DFT results

LaNiP (P63/mmc); r2SCAN; computed band gap 0.00 eV
Mo2C (P-31m); r2SCAN; modulus of rigidity (G) 155 GPa; Young modulus 399 GPa [experiment: Mo2C (Pbcn): shear modulus = 139 GPa (ultrasonic pulse-echo); Mo2C (cph (L'3), P63/mmc): Young's modulus = 533.48 GPa (polycrystal)]
MgNi4O5(O2)2 (P2/c, #13); r2SCAN+U; computed minimum direct band gap 0.48 eV
Al2TiN3 (P-3m1, #164); r2SCAN; modulus of rigidity (G) 220 GPa; Young modulus 524 GPa